1. AlRhO3 in R-3: DFT-r2SCAN (remark: without LO-TO splitting) highest optical phonon frequency at Γ 716 cm⁻¹
2. LiLuO2 in I41/amd: DFT-r2SCAN (remark: without LO-TO splitting) highest optical phonon frequency at Γ 665 cm⁻¹
3. Bi2Se3 in Cm: r2SCAN+rVV10 (remark: without LO-TO splitting) highest optical phonon frequency at Γ 161 cm⁻¹ [expt.: Bi2Se3 (R-3m): highest zone-centre phonon = 174.5 cm⁻¹ (single crystal, Raman scattering)]
4. Sr2Cu2HfS5 in C2/m: DFT-r2SCAN (remark: without LO-TO splitting) highest optical phonon frequency at Γ 336 cm⁻¹
5. ZnInGaSe4 in I-4: DFT-r2SCAN (remark: without LO-TO splitting) highest optical phonon frequency at Γ 248 cm⁻¹
6. BaLa2MgO5 in I4/mcm: DFT-r2SCAN (remark: without LO-TO splitting) highest optical phonon frequency at Γ 623 cm⁻¹
7. CaYAlO4 in I4mm: DFT-r2SCAN (remark: without LO-TO splitting) highest optical phonon frequency at Γ 810 cm⁻¹
8. YP2O6F in I-42d: DFT-r2SCAN (remark: without LO-TO splitting) highest optical phonon frequency at Γ 1322 cm⁻¹
9. CsAsO3 in Cmc21: DFT-r2SCAN (remark: without LO-TO splitting) highest optical phonon frequency at Γ 940 cm⁻¹
10. MoO2Cl2 in Cc: r2SCAN+D4 (remark: without LO-TO splitting) highest optical phonon frequency at Γ 978 cm⁻¹
11. Sr3GeNb2O10 in Cmcm: DFT-r2SCAN (remark: without LO-TO splitting) highest optical phonon frequency at Γ 864 cm⁻¹
12. RaHfS3 in P63/mmc: r2SCAN+rVV10 (remark: without LO-TO splitting) highest optical phonon frequency at Γ 377 cm⁻¹
13. vacancy-ordered double perovskite Cs2GeCl6: DFT-HSE06 (remark: without LO-TO splitting) highest optical phonon frequency at Γ 309 cm⁻¹
14. olivine-type NaYGeO4: DFT-r2SCAN (remark: without LO-TO splitting) highest optical phonon frequency at Γ 839 cm⁻¹
15. PbIBr in Pnma: r2SCAN+rVV10 (remark: without LO-TO splitting) highest optical phonon frequency at Γ 135 cm⁻¹
16. Ac2Zr3O9 in P2/c: DFT-r2SCAN (remark: without LO-TO splitting) highest optical phonon frequency at Γ 814 cm⁻¹
17. Na2PtS2 in C2/m: r2SCAN+rVV10 (remark: without LO-TO splitting) highest optical phonon frequency at Γ 366 cm⁻¹
18. Y2(SO4)3 in C222: DFT-r2SCAN (remark: without LO-TO splitting) highest optical phonon frequency at Γ 1212 cm⁻¹
19. Na4Nb3SbO12 in R-3: DFT-r2SCAN (remark: without LO-TO splitting) highest optical phonon frequency at Γ 910 cm⁻¹
20. claudetite (As2O3) in P21/c: HSE06+D3 (remark: without LO-TO splitting) highest optical phonon frequency at Γ 893 cm⁻¹ [expt.: highest zone-centre phonon = 814 cm⁻¹ (Raman)]
21. tetragonal ZrO2: DFT-r2SCAN (remark: without LO-TO splitting) highest optical phonon frequency at Γ 647 cm⁻¹ [expt.: highest zone-centre phonon = 648 cm⁻¹ (tetragonal, powder, Raman spectroscopy)]
22. AgBSe2 in I-42d: r2SCAN+rVV10 (remark: without LO-TO splitting) highest optical phonon frequency at Γ 587 cm⁻¹
23. GeSb2O5 in C2/c: DFT-PBEsol (remark: without LO-TO splitting) highest optical phonon frequency at Γ 832 cm⁻¹
24. K3Ag2Cl5 in Imm2: DFT-r2SCAN (remark: without LO-TO splitting) highest optical phonon frequency at Γ 200 cm⁻¹
25. In6MoO12 in R-3: DFT-r2SCAN (remark: without LO-TO splitting) highest optical phonon frequency at Γ 782 cm⁻¹
26. BaReH9 in P63/mmc: DFT-r2SCAN (remark: without LO-TO splitting) highest optical phonon frequency at Γ 2130 cm⁻¹ [expt.: highest zone-centre phonon = 1991 cm⁻¹ (powder, Raman spectroscopy)]
27. Ba4PtSe3 in Pm-3m: r2SCAN+rVV10 (remark: without LO-TO splitting) highest optical phonon frequency at Γ 130 cm⁻¹
28. ZnBr3Cl in Pmma: r2SCAN+rVV10 (remark: without LO-TO splitting) highest optical phonon frequency at Γ 254 cm⁻¹
29. Na3BN2 in P42/mnm: DFT-r2SCAN (remark: without LO-TO splitting) highest optical phonon frequency at Γ 1656 cm⁻¹
30. K2Be2TeS4 in Cmcm: r2SCAN+rVV10 (remark: without LO-TO splitting) highest optical phonon frequency at Γ 619 cm⁻¹
31. 3R-MoS2: HSE06+D3 (remark: without LO-TO splitting) highest optical phonon frequency at Γ 500 cm⁻¹ [expt.: MoS2 (P63/mmc): highest zone-centre phonon = 470 cm⁻¹ (300 K, infrared reflectivity)]
32. Rb2BaTa2O7 in I4/mmm: DFT-r2SCAN (remark: without LO-TO splitting) highest optical phonon frequency at Γ 807 cm⁻¹